compound & space group & case & theory & remark & calculated band gap [eV] & observed \\
\hline
intermetallic Rh$_{2}$CdHg$_{3}$ & Cmmm & uniaxial [010] strain of -3% & HSE06 & - & 0.00 & - \\
gadolinium copper silver oxide (Gd$_{3}$Cu$_{2}$AgO$_{6}$) & C2/m & - & PBEsol & - & 2.17 & - \\
barium rhodium gallium arsenide (BaRh$_{2}$GaAs) & I4mm & - & BLYP & - & 0.00 & - \\
RuGa2 & Fddd & at 1.5 GPa & revPBE0 & - & 1.25 & RuGa2 (Fddd) at ambient pressure: band gap = 0.36 eV (polycrystal, 95% dense, Arrhenius fit of resistivity above 500 K) \\
calcium lead selenide (CaPb$_{3}$Se$_{4}$) & Cmmm & - & PBEsol & - & 0.46 & - \\
rubidium potassium oxide (RbKO) & R$\bar{3}$m & - & HSE06 & - & 2.81 & - \\
Ni4Sn5Ge3 & P-43m & +0.8% uniaxial strain along [001] & LDA & - & 0.00 & - \\
KRbLi$_{2}$ZrTe$_{4}$ & P2 & - & HSE06 & - & 2.32 & - \\
barium lithium germanide (Ba$_{2}$Li$_{3}$Ge) & R$\bar{3}$m & - & AM05 & - & 0.00 & - \\
TlGaSSe & C2/m & - & GW (G₀W₀@r²SCAN) & - & 1.06 & - \\
intermetallic Rb$_{2}$Pt & Fm$\bar{3}$m & - & HSE06 & - & 2.36 & - \\
hcp cobalt metal & - & uniaxial [1$\bar{1}$00] strain of -2% & mBEEF & - & 0.00 & unstrained Co (P63/mmc): band gap = 0 eV (a metal, no gap) \\
intermetallic CoAg$_{4}$Sn & C2/m & - & GAM & - & 0.00 & - \\
Au$_{2}$Ge$_{2}$BiSb & Pm & +1% strain along [001], no Poisson relaxation & HSEsol & doubtful: it relaxed to a cell whose proportions differ from the given one's by over 8% & 0.00 & - \\
scandium tin telluride (ScSnTe$_{3}$) & P$\bar{3}$1m & - & HSE06+D3(BJ) & - & 0.70 & - \\
intermetallic FePdPt$_{2}$ & P4/mmm & uniaxial [110] strain of +0.75% & HSE06 & - & 0.00 & - \\
nickel thiogallate (NiGa$_{2}$S$_{4}$) & C2/m & uniaxial [010] strain of -1.5% & HSE06 & - & 1.80 & unstrained NiGa2S4 (P-3m1): band gap = 1.6 eV (0 K, indirect absorption edge against temperature) \\
Fr$_{5}$CuO$_{2}$Po & P4/mmm & uniaxial [110] strain of +0.5% & LC-ωPBE & - & 6.03 & - \\
GaAlInB$_{2}$N$_{5}$ & Cm & -0.8% biaxial strain parallel to (001) & DD-r²SCANH & - & 3.68 & - \\
MoW3O12 & Pm & +1.6% biaxial strain in the (001) plane, other dimensions held & SCAN0 & - & 3.35 & - \\
lithium strontium calcium arsenide (Li$_{2}$SrCaAs$_{2}$) & P$\bar{3}$m1 & - & r2SCAN & - & 1.39 & - \\
BP & Fmm2 & - & rVV10 & - & 0.18 & BP (F-43m): band gap = 2.0 eV (298 K) \\
potassium lutetium iron sulfide (KLu$_{2}$FeS$_{6}$) & R$\bar{3}$ & - & r2SCAN & - & 0.00 & - \\
monoclinic Y2O3 & C2/m & +2.25% uniaxial strain along [100], other dimensions held & mTASK & - & 6.04 & unstrained Y2O3 (cubic, Ia-3): band gap = 5.6 eV \\
Ba3Ti2O7 & Fmm2 & - & RS-DDH+SOC & - & 4.26 & - \\
intermetallic PdAuZn & Cm & -0.75% biaxial strain parallel to (001) & HSEsol & - & 0.00 & - \\
BaPb$_{3}$SbSe$_{2}$Br & Immm & - & r²SCAN+rVV10 & - & 0.20 & - \\
strontium palladium fluoride (SrPdF$_{6}$) & Fm$\bar{3}$m & using the CaPdF$_{6}$ cell parameters & HSE06 & - & 4.77 & - \\
Zn$_{4}$SeS$_{2}$Te & I$\bar{4}$ & +1% biaxial strain parallel to (100) & r2SCAN & - & 2.00 & - \\
digold sulfide (Au$_{2}$S) & Pn$\bar{3}$m & uniaxial [111] strain of +0.8% & HSE06 & - & 3.01 & - \\
Cd$_{3}$Zn$_{2}$SSe$_{4}$ & R3m & - & vdW-DF3-opt1 & - & 0.48 & - \\
Ca2GeS3 & P-3m1 & - & HSE06 & - & 2.55 & - \\